Computed values

| Formula | Space group | Case | Functional | Result | lab value |
|---|---|---|---|---|---|
| AlF3 | Pnma | - | r²SCAN | density 3.52 g/cm³; E_hull (compound itself excluded from the hull) 273 meV/atom; cohesive energy Ec 5.15 eV/atom | AlF3 (R-3c): cohesive energy = 2067.5 kJ/mol (298 K, enthalpy of atomisation at 298.15 K); AlF3 (trigonal, R-3c): density = 3.1 g/cm³ |
| HfZn3 | P-3m1 | (0001) surface | r²SCAN | work function φ 3.92 eV | - |
| orthorhombic CoYB₂O₆ | P2₁2₁2₁ | - | r2SCAN+U | density 4.91 g/cm³; E_hull (compound itself excluded from the hull) 23 meV/atom | - |
| hexagonal Mn₂TeCl₂ | P6₃/mmc | - | r2SCAN+rVV10 | formation energy from the elements -1.15 eV/atom | - |
| monoclinic B₄O₅S | C2 | - | diffusion Monte Carlo on cohesion (with LDA's fixed nodes, against r2SCAN+rVV10) | diffusion Monte Carlo correction to the cohesive energy -0.10 eV/atom | - |
| cubic Al₂Ru₃MnMo₂ | Pn3̄m | (110) facet | r²SCAN | surface energy σ 2.27 J m-2 | - |
| monoclinic V₂Se₉ | C2/c | - | r2SCAN+DMFT at 600 K, paramagnetic | highest DMFT-calculated instantaneous local moment along the quantization axis 1.75 μB; largest dynamically screened local magnetic moment along a single axis in the paramagnetic phase (DMFT) 0.06 μB | - |
| rhombohedral MgSiN₂ | R3̄m | - | GGA-PBEsol | K0 234 GPa | MgSiN2 (Pna21): bulk modulus = 184 GPa (powder) |